Formula	Space group	System	Functional	Remark	Result	experiment
YRhH<sub>6</sub>	R-3m, rhombohedral	Er<sub>Y</sub>, 1 out of 4	BLYP+U+SOC	doubtful	calculated largest E<sub>g</sub> near the Fermi energy 0.719 eV	-
Pd3Au	I4/mmm	(100) surface, 9.8 Å film	DFT-r2SCAN	-	DOS near E<sub>F</sub> (about ±0.2 eV) 1.466 states/eV per atom	-
L10 CoPt	P4/mmm, tetragonal	Bi<sub>Co</sub>, 1 out of 16	DFT-r2SCAN	doubtful	net magnetic moment of the simulation cell (spin only) 36.05 μB	-
YIrZn	P31m, trigonal	-	DFT-r2SCAN	-	DOS near E<sub>F</sub> (about ±0.4 eV) 0.447 states/eV per atom	-
Y<sub>2</sub>PdGa<sub>2</sub>	C2/m, monoclinic	(010) surface plane, 6.4 Å thin film	BEEF-vdW	-	E<sub>vac</sub> − E<sub>F</sub> 3.89 eV	-
Ba<sub>2</sub>IrCuO<sub>6</sub>	Fm-3m, cubic	Ni<sub>Cu</sub>, 1 out of 4	DFT-r2SCAN	doubtful	energy of substitution -1.32 eV	-
ordered LaIr<sub>2</sub>Sn<sub>1.5</sub>Ge<sub>0.5</sub>	P-4m2, tetragonal	Ge<sub>Sn</sub><sup>×</sup> (4-fold site), 30 atoms per supercell	optB88-vdW	-	DOS near E<sub>F</sub> (about ±0.4 eV) 0.579 states/eV per atom	-
Ba<sub>2</sub>ZnSi<sub>3</sub>	Fmmm, orthorhombic	Mg<sub>Zn</sub>, 1 out of 4	r2SCAN+SOC	-	DOS near E<sub>F</sub> (about ±0.4 eV) 0.405 states/eV per atom	-
Mg<sub>3</sub>La<sub>3</sub>Pd<sub>2</sub>In	P-62m, hexagonal	(10-10) surface plane, 19.6 Å thin film	DFT-PBEsol	-	E<sub>vac</sub> − E<sub>F</sub> 2.87 eV	-
Hf<sub>2</sub>TiPt<sub>9</sub>	P4/mmm, tetragonal	Vac<sub>Hf</sub><sup>×</sup>, 48 atoms per supercell	r2SCAN+D3(BJ)-ATM+SOC	-	DOS near E<sub>F</sub> (about ±0.4 eV) 0.378 states/eV per atom	-
ordered HfSSe<sub>0.6</sub>Te<sub>0.4</sub>	Cm, monoclinic	Se<sub>Te</sub><sup>×</sup> (site 1 of 2), 30 atoms per supercell	DFT (LDA)	-	calculated HOMO-LUMO energy gap ΔE<sub>HL</sub> 0.151 eV	-
NbTi2SiC4	P3m1	(11-20) surface, 6.5 Å film	rMS-RPBEl	doubtful: it includes the strain energy of another functional's geometry	surface energy per unit area 1.80 J/m2	-
HfPdCu	P4/mmm, tetragonal	(110) surface plane, 4.7 Å thin film	MACE-MPA-0 (machine-learned potential)	-	surface energy per unit area 1.39 J/m2	-
BeHgS<sub>2</sub>	R3m, rhombohedral	(11-20) surface plane, 7.5 Å thin film	DFT-r2SCAN	-	surface energy per unit area 0.15 J/m2	-
BaMnZnSe3	Cmcm	-	r2SCAN50	not the ground state	calculated largest E<sub>g</sub> near the Fermi energy 4.663 eV; calculated HOMO-LUMO energy gap ΔE<sub>HL</sub> 4.663 eV; maximum spin magnetic moment on a single atom 4.648 μB	-
ZnAl	P4/mmm, tetragonal	-	DFT-HSE06	-	calculated electronic band gap 0.00 eV	-
TlCdSb	Pnma	(010) surface, 7.4 Å film	DFT-PBEsol	-	ionization energy 4.12 eV	-
SmVO4	I41/a	(001) surface, 11.3 Å film	DFT-PBEsol	-	magnetic moment 0.83 Bohr magnetons per atom	-
HfPd<sub>6</sub>Al	P4/mmm, tetragonal	Ni<sub>Pd</sub> (next to 4 Hf and 8 Pd), 1 out of 24	DFT-PBEsol	-	energy of substitution 0.58 eV	-
dizirconium carbide	R-3m, rhombohedral	-	DFT-r2SCAN	-	unit cell dimension a 3.339 Å; length of lattice vector c 16.16 Å; mass per unit volume 6.208 g/cm^3; mean nearest-neighbour (NN) spacing 2.299 Å; shortest interatomic distance d<sub>min</sub> 2.299 Å	-
V<sub>10</sub>Mo	C2/m, monoclinic	(100) surface plane, 5.3 Å thin film	PET-MAD-S 1.6 (machine-learned potential)	-	surface energy per unit area 2.98 J/m2	-
CaAg<sub>2</sub>TeSe<sub>4</sub>	Imma, orthorhombic	(110) surface plane, 14.1 Å thin film	DFT-r2SCAN	-	mean nearest-neighbour (NN) spacing 2.709 Å; distance between the top and bottom atomic planes of the slab 12.27 Å; shortest interatomic distance d<sub>min</sub> 2.526 Å	-
AgAl	Fmm2, orthorhombic	Pb<sub>Ag</sub> (site 2 of 4), 1 out of 12	DFT (LDA)	-	DOS near E<sub>F</sub> (about ±0.4 eV) 0.374 states/eV per atom	-
Sc10Sb3Te3	P-62m	In substituting for Sc (next to 3 Sb, 2 Sc and 3 Te), 1 in 20	DFT-r2SCAN	-	energy of substitution 1.65 eV	-
Ba<sub>2</sub>MgBi<sub>2</sub>	Ibam, orthorhombic	-	DFT-r2SCAN	-	V/N 39.8 Å^3/atom	-
NbMnCoGa	-	(110)-oriented slab, roughly 10 Å in thickness, outermost Co sites occupied by Rh	DFT-r2SCAN	-	calculated electronic band gap 0.00 eV	-
copper sulfate	P2<sub>1</sub>/m, monoclinic	atomically thin sheet, 3 ML	r2SCAN+D3(BJ)	not the ground state	mean nearest-neighbour (NN) spacing 1.566 Å; height difference Δz between the highest and lowest atoms 12.41 Å; average spacing between adjacent layers 4.714 Å	-
Ti<sub>4</sub>Nb<sub>4</sub>Rh	I4/mmm, tetragonal	(110) surface plane, 13.6 Å thin film	DFT-HSE06	doubtful: it includes the strain energy of another functional's geometry	surface energy per unit area 2.21 J/m2	-
Ca<sub>2</sub>Rh<sub>2</sub>Sb	C2/c, monoclinic	-	DFT-PBEsol	-	DOS near E<sub>F</sub> (about ±0.2 eV) 0.329 states/eV per atom	-
Bi2Ir	C2/m	-	DFT-HSE06	-	calculated electronic band gap 0.00 eV	Bi2Ir (monoclinic, P21/c): band gap 0 eV (a metal, no gap)
YZnPS	-	atomically thin sheet	DFT-PBEsol	-	EA 5.14 eV	-
delafossite ScCuO2	R-3m	boron substitutional on copper, 1 in 13	DFT-HSE06	-	calculated largest E<sub>g</sub> near the Fermi energy 3.486 eV; calculated HOMO-LUMO energy gap ΔE<sub>HL</sub> 0.000 eV	undoped ScCuO2 (3-layer polytype, R-3m): optical gap 3.88 eV (powder, UV-vis absorption spectra)